| formula | symmetry | case | theory | remark | result | measured |
|---|---|---|---|---|---|---|
| In4TeSeS2 | #6 | - | rev-vdW-DF2 | doubtful: the gap is so narrow that the bands may be inverted | harmonic mean of the directional hole effective masses 0.172 m0 | - |
| Sr2Ca2SiGe | Pmn21 | (100) surface, 4.9 Å film | GGA-PBE | - | workfunction 1.91 eV | - |
| YLuSi2O7 | C2 | N substituting for O (site 3 of 4), 7.14% N | revPBE | - | total spin magnetic moment of the cell 1 Bohr magnetons; largest local magnetic moment (spin contribution) 0.653 Bohr magnetons | - |
| B20 RuSi | - | - | GGA-PBEsol | - | volume 12.9 A^3/atom | - |
| TiAu4 | I4/m | - | r2SCAN meta-GGA | - | volume 17.0 A^3/atom | - |
| Li7ZnSi4 | Cm | middle pair | GGA-PBEsol | doubtful | pair interaction energy E_int (negative values indicate attraction) 0.083 eV | - |
| YGaO3 | R-3c | - | PBE0@PBE | - | calculated bandgap 6.02 eV | - |
| SnPtS2Se2 | #12 | nanosheet, 2-layer | r²SCAN+rVV10 | - | E_vac − E_VBM 5.65 eV | - |
| ZrNBr | Pmmn | sheet, 2 layers | r²SCAN+D3(BJ) | - | electron effective mass m* 0.34 m0 | - |
| MgO | - | (001) film, about 8 Å thick, with Ni for the outermost Mg | LDA+U | - | E_vac − E_VBM 5.05 eV | - |
| VPO5 | C2/m | - | HSE06 hybrid DFT | - | calculated bandgap 3.28 eV | - |
| pyrite-type NiS2 | Pa-3 | - | DFT-LDA | - | near-Fermi-level density of states (DOS, window half-width ≈ 0.4 eV) 0.692 states/eV per atom | - |
| ordered Ge0.25Si0.75 | #12 | neutral native Si interstitial (Si_{i}), 32-atom host supercell | DFT-LDA | - | maximum atomic displacement in the host lattice 2.162 Å | - |
| hcp Ag | P63/mmc | - | GGA-PBEsol | - | volume 16.7 A^3/atom | volume 17.81 Å³/atom (diffraction) |
| SrCuP | #194 | Se dopant on a P site (SeP), on 1 of 8 sublattice sites | r2SCAN meta-GGA | - | unit-cell parameter a 4.103 Å; c lattice constant 8.640 Å; mean dopant-site bond length (CN = 3) 2.565 Å; volume change per atom 1.322 % | - |
| Cd4TeSe3 | P-43m | - | rSCAN | doubtful: it includes the strain energy of another functional's geometry | E_form -0.68 eV/atom | - |
| polar orthorhombic ZrO2 | - | (1 0 0) facet, 8.0 Å thin film | PBE0@PBE | - | calculated direct band gap 6.347 eV | bulk ZrO2 (monoclinic, P21/c): smallest direct gap 5.3 eV (electron energy loss spectroscopy) |
| rock-salt ZrN | Fm-3m | - | rVV10 | - | near-Fermi-level density of states (DOS, window half-width ≈ 0.4 eV) 0.327 states/eV per atom | - |
| Fe2PtPd | I4/mmm | (100) surface, 3.8 Å film | GGA-PBEsol | - | mean nearest-neighbor separation 2.538 Å; geometric slab thickness excluding atomic radii 2.298 Å; smallest interatomic separation 2.514 Å | - |
| TiNiGeV | #31 | (1 0 0) facet, 4.2 Å thin film | optB86b-vdW | - | workfunction 4.72 eV | - |
| Y3LuO6 | #8 | - | GGA-PBE | - | E_form -3.56 eV/atom | - |
| Ti2CN | R-3m | neutral N vacancy, 32-atom cell, from the pure elements | PET-MAD-S 1.6 (machine-learned potential) | - | ΔE_f 2.99 eV | - |
| GeSi7 | Pm | neutral Ge vacancy, 32-atom cell, Ge-rich | SevenNet-0 (machine-learned potential) | - | ΔE_f 2.30 eV | - |
| TiBiFe2O6 | #146 | - | WC | not the ground state | magnetic moment 0.90 Bohr magnetons per atom | - |
| rock-salt KF | - | - | r2SCAN meta-GGA | - | calculated direct band gap 6.964 eV | band gap 10.9 eV |
| brookite TiO2 | - | (0 1 0) facet, 13.9 Å thin film | DFT-LDA | doubtful: it includes the strain energy of another functional's geometry | surface formation energy 1.25 J/m² | TiO2 (brookite, Pbca): mean surface energy 1 J/m² (calorimetry) |
| Bi3SbTe6 | - | neutral Te vacancy (site 5 of 6) in a sheet, 20-atom cell | GGA-PBEsol | doubtful | E_vac − E_VBM 4.74 eV | - |
| AuCu3Sn4 | P-3m1 | (10-10) surface, 3.7 Å film | MACE-MPA-0 (machine-learned potential) | - | surface formation energy 0.50 J/m² | - |
| Cr2VTe4 | #12 | (0 0 1) facet, 12.3 Å thin film | PET-OMat-S (machine-learned potential) | - | surface formation energy 0.78 J/m² | - |
| SnSO4 | #62 | nanosheet, layer count 1 | rev-vdW-DF2 | - | electron affinity (EA) 3.98 eV | - |
| Cs2SiF6 | #225 | neutral interstitial Cu (Cu_{i}), 36-atom host supercell | GGA-PBEsol | - | total spin magnetic moment of the cell 1 Bohr magnetons; largest local magnetic moment (spin contribution) 0.322 Bohr magnetons | - |
| Ru2IrCo | #156 | Au dopant on a Ru site (AuRu) (site 2 of 6), dopant: Au, 16.7% | GGA-PBEsol | - | near-Fermi-level density of states (DOS, window half-width ≈ 0.4 eV) 1.123 states/eV per atom; spin polarisation of the electronic states near the Fermi level -1.69 %; total spin magnetic moment of the cell 4.623 Bohr magnetons; largest local magnetic moment (spin contribution) 1.734 Bohr magnetons | - |